First-principles data

Compound, Symmetry, Case, Method, Remark, Result, experiment
InGa3As2Sb2, Amm2, +3% biaxial strain in the (010) plane, PET-OMat-S (machine-learned potential), -, strain-induced change in total energy 15.39 meV/atom; average in-plane stress (σxx + σyy)/2 (tensile > 0) 2.757 GPa, -
trigonal ordered Cd0.875Mg0.125Se, P3m1, -, PET-OMat-S (machine-learned potential), -, lowest zone-center optical phonon frequency (negative if imaginary) 17.85 cm⁻¹, -
3R-WS2, R3m, -, rev-vdW-DF2, -, V/N 18.1 A^3/atom, volume = 17.74 Å³/atom (diffraction)
rhombohedral Ru2NiCu, R3m, -, GGA-PBEsol, -, V/N 12.4 A^3/atom, -
orthorhombic ordered Sn0.5Si0.5O2, Cmmm, +1% strain applied along the [001] axis, GGA-PBE, -, static dielectric constant ε0 14.8, -
rhombohedral Ga2CS, R3m, -, GGA-PBEsol, -, elastic constant C13 39.99 GPa; elastic constant C33 157.7 GPa; elastic constant C44 35.75 GPa, -
Ga3PSb2, Imm2, -2.4% biaxial strain in the (010) plane, WC, -, V/N 24.8 A^3/atom, -
monoclinic In4Ga3P3Sb4, Cm, at 1.5 gigapascals, GGA-PBEsol, -, V/N 27.1 A^3/atom, -
monoclinic Pb2ZrGeN4, Cm, -2% equibiaxial strain in (100), PET-MAD-S 1.6 (machine-learned potential), -, V/N 16.1 A^3/atom, -
ScGa3C3, P-6m2, on the lattice of ScIn3C3, r²SCAN, -, lowest zone-center optical phonon frequency (negative if imaginary) -65.00 cm⁻¹, -
tetragonal ordered CdSnSe0.5Te1.5, P4/mmm, -, WC, -, calculated bandgap energy 0.00 eV, -
Hf3NbFe8, P3m1, -, GGA-PBE, -, V/N 13.9 A^3/atom, -
tetragonal WAl4, I4/m, -1.2% equibiaxial strain in (100), SevenNet-0 (machine-learned potential), -, strain-induced change in total energy 1.062 meV/atom; average in-plane stress (σxx + σyy)/2 (tensile > 0) -0.981 GPa, -
monoclinic B8N7P, Cm, -, PET-MAD-S 1.6 (machine-learned potential), -, Debye temperature from elastic constants 1683 K, -
W2S3Se, -, "sheet, on the lattice of Re2S3Se", r²SCAN, doubtful, E_vac − E_VBM 5.84 eV, -
tetragonal Sc2BC2, I4/mmm, -, GGA-PBE, -, V/N 11.9 A^3/atom, -